Simulation summary

When a (103)-oriented surface of tetragonal SmFe2Si2 (I4/mmm) is calculated with r²SCAN, the surface energy is 1.55 J/m2.
When rhombohedral Hf2Ta4Al7 (R-3m) is calculated with r²SCAN, the shear modulus is 100 GPa and the Young's modulus is 247 GPa.
When Sn5GeO12 (Pmmm) is calculated with r²SCAN+rVV10, the energy of formation is -1.90 eV/atom.
We ran GGA-PBEsol on Ti13Rh4Pt15N6 (Pm-3m) and found that its volume is 13.1 Å³/atom.
When orthorhombic Ti7Sn16OsO48 (Cmmm) is calculated with HSE (remark: the magnetic order is undecided), the largest atomic moment is 1.03 μB and the magnetisation is 0.03 T.
When CaMgTeSe (P63mc) is calculated with r²SCAN+rVV10, the shear modulus is 32 GPa and the Young's modulus is 79 GPa.
When orthorhombic ZrCo (zirconium cobalt) (Cmcm) is calculated with r²SCAN, the shear modulus is 42 GPa and the Young's modulus is 114 GPa. Experiment gives ZrCo (Pm-3m) a shear modulus of 49.2 GPa (polycrystal, 296 K, ultrasonic) and a Young's modulus of 132 GPa (polycrystal, 296 K, ultrasonic).
When BeMoO4 (I-4) is calculated with r²SCAN, the calculated band gap is 4.48 eV.